Computed values

Formula	Space group	Case	Functional	Remark	Result	expt.
Zr10AlPb6Sn	P-31m, trigonal	-	PBEsol	-	calculated band gap 0.00 eV	-
Ru2PtNi	P3m1	-1% biaxial strain in the (0001) plane	r2SCAN	-	lattice parameter a 2.682 angstrom; unit-cell edge length c 8.507 angstrom; density ρ 14.29 g/cm3; average nearest-neighbour interatomic distance 2.568 angstrom; minimum first-shell distance around Pt 2.644 angstrom; first-shell Pt bond distance (max.) 2.780 angstrom	-
AuIn	P4/mmm	-	r2SCAN	-	V/N 20.6 A^3/atom	-
beta-lead(IV) oxide	-	-	r2SCAN	without LO-TO splitting	top zone-centre optical mode 637 cm-1	highest zone-centre phonon 653 cm⁻¹ (Raman)
PbCdI4	P3m1, trigonal	-	PBEsol+D3	-	ΔHf -1.03 eV/atom	-
Ti2MoIr	Fm-3m, cubic	using the Ti2MoAl cell parameters	PBEsol	-	N(E) within ~0.2 eV of EF 0.838 states/eV per atom; average band velocity magnitude at EF 3.809 10⁵ m/s	-
ordered CuIn0.5Al0.5O2	C2/m, monoclinic	-1% uniaxial deformation along [100]	r²SCAN+D3(BJ)	-	calculated smallest direct gap 1.587 eV	-
Sr2ZnBi2	Ibam	+1.2% uniaxial strain along [001]	PBE+D3	doubtful	N(E) within ~0.2 eV of EF 0.101 states/eV per atom	-